- Pb3O4 (space group Pbam): r2SCAN (remark: without LO-TO splitting) maximum zone-center phonon frequency (no LO-TO splitting) 516 1/cm; vs lab value: Pb3O4 (minium, P42/mbc): highest zone-centre phonon = 548 cm⁻¹ (powder, 295 K, micro-Raman)
- monoclinic AgPb2InS4 (space group No. 12): r2SCAN+rVV10 cell volume per atom 22.9 Å³ per atom